First-principles data

* BaRh$_{2}$GaAs (space group I4mm, no. 107), (100) in-plane biaxial strain of +1%, no out-of-plane cell relaxation: PBEsol+DMFT maximum long-time d-shell magnetic moment in the paramagnetic phase 0.046 μ_B, instantaneous d-shell moment (maximum over sites) 1.174 μ_B, quasi-particle mass in units of the bare band mass 1.069
* monoclinic Cu2SiS3 (space group Cc), +3.6% shear strain between [010] and [100]: r2SCAN calculated electronic band gap 1.60 eV [measured: unstrained Cu2SiS3 (Cc): band gap = 2.56 eV (powder)]
* TiMo$_{2}$B$_{4}$ (space group Immm, no. 71): r2SCAN average DOS within approximately ±0.2 eV of the Fermi level 0.349 states/eV per atom
* ZrOTe (space group P4/nmm, no. 129): PBEsol on HSE06 bands + spin-orbit coupling electron mobility (directional average, 300 K) 20.31 cm²/(V s), mobility of electrons within the basal plane at room temperature 24.62 cm²/(V s), mobility of electrons parallel to the c axis at room temperature 11.69 cm²/(V s), isotropically averaged hole mobility (T = 300 K) 114.9 cm²/(V s), 300 K ab-plane hole mobility μ$_{h}$ 145.7 cm²/(V s), μ$_{h}$ (∥ c, 300 K) 53.42 cm²/(V s)
* In$_{5}$Al$_{2}$P$_{4}$As$_{3}$ (space group R3m, no. 160), under biaxial strain of +0.8% in the (0001) plane: PET-OMAD-S+D3(BJ) (machine-learned potential) lowest Γ-point phonon frequency excluding acoustic modes (imaginary reported as negative) 27.57 cm-1
* CsNa$_{2}$Bi (space group Pmmn, no. 59), -1.5% [010] uniaxial strain: HSE12s mean atomic volume 40.7 Å3/atom
* ilmenite cadmium metastannate: r2SCAN VRH shear modulus G 49.94 GPa, Hill Young's modulus E$_{H}$ 135.1 GPa, stiffness matrix element C11 274.4 GPa, stiffness matrix element C12 143.8 GPa, stiffness matrix element C13 99.21 GPa, stiffness matrix element C33 185.0 GPa
* SnGeSi2O8 (space group Immm): HSE06 mean atomic volume 9.2 Å3/atom
* CaGa$_{2}$P$_{2}$O$_{7}$ (space group R32, no. 155): r2SCAN+rVV10 calculated direct band gap 4.100 eV
* HfSeH$_{2}$ (space group R$\bar{3}$m, no. 166), under biaxial strain of -3% in the (0001) plane: r2SCAN+D3(BJ) (remark: without LO-TO splitting) highest phonon wavenumber at q = 0 (without LO–TO splitting) 1510 cm-1
* calcium orthostannate (space group P2$_{1}$/m, no. 11), pressure: 4 GPa: rigid-ion Morse (force field) mean atomic volume 14.9 Å3/atom [measured: Ca2SnO4 (Pbam) at ambient pressure: volume = 13.02 Å³/atom (diffraction)]
* BaSrCaFeS$_{6}$ (space group F$\bar{4}$3m, no. 216): optB88-vdW+SOC average DOS within approximately ±0.2 eV of the Fermi level 0.804 states/eV per atom, maximum local spin moment 1.984 μ_B, maximum magnitude of the site-projected orbital moment 0.056 μ_B
* ordered Ti$_{2}$Sn$_{0.5}$Ge$_{0.5}$AsTe$_{2}$ (space group I$\bar{4}$2m, no. 121): LDA average DOS within approximately ±0.4 eV of the Fermi level 0.536 states/eV per atom, Γ-point frequency of the computational cell's topmost phonon branch 273.7 cm-1
* barium hexafluorostannate (space group Fm$\bar{3}$m, no. 225): HSE06 mean atomic volume 23.7 Å3/atom
* V$_{3}$In (space group Pm$\bar{3}$n, no. 223): MACE-MPA-0 (machine-learned potential) lowest Γ-point phonon frequency excluding acoustic modes (imaginary reported as negative) 48.64 cm-1
* B$_{2}$NP (space group Pmn2$_{1}$, no. 31), -0.75% [010] uniaxial strain: GFN1-xTB (tight binding) mean atomic volume 8.8 Å3/atom
* ordered AgI$_{0.25}$Cl$_{0.25}$Br$_{0.5}$ (space group I$\bar{4}$, no. 82): HISS (remark: without LO-TO splitting) highest phonon wavenumber at q = 0 (without LO–TO splitting) 166 cm-1
* SnSiSe3 (space group R-3): PBEsol mean atomic volume 24.3 Å3/atom
* SrPtZn (space group P$\bar{6}$m2, no. 187): PET-OMAD-S (machine-learned potential) VRH shear modulus G 22.99 GPa, Hill Young's modulus E$_{H}$ 61.72 GPa, stiffness matrix element C11 126.8 GPa, stiffness matrix element C12 85.22 GPa, stiffness matrix element C13 39.88 GPa, stiffness matrix element C33 65.60 GPa
* AgYGaSn (space group Pmmm, no. 47): PBEsol lowest Γ-point phonon frequency excluding acoustic modes (imaginary reported as negative) 66.79 cm-1
* LaInF$_{6}$ (space group Fm$\bar{3}$m, no. 225): BEEF-vdW formation energy per atom -3.43 eV per atom
* Co$_{7}$Cu (space group Fm$\bar{3}$m, no. 225): PET-OMat-S (machine-learned potential) bulk modulus 186 GPa
* ordered Mg$_{0.2}$Zn$_{0.8}$Se$_{0.6}$Te$_{0.4}$ (space group R3m, no. 160): PBEsol lowest Γ-point phonon frequency excluding acoustic modes (imaginary reported as negative) 27.19 cm-1
* MgGa$_{2}$ (space group Fd$\bar{3}$m, no. 227): MS-B86bl average DOS within approximately ±0.2 eV of the Fermi level 0.390 states/eV per atom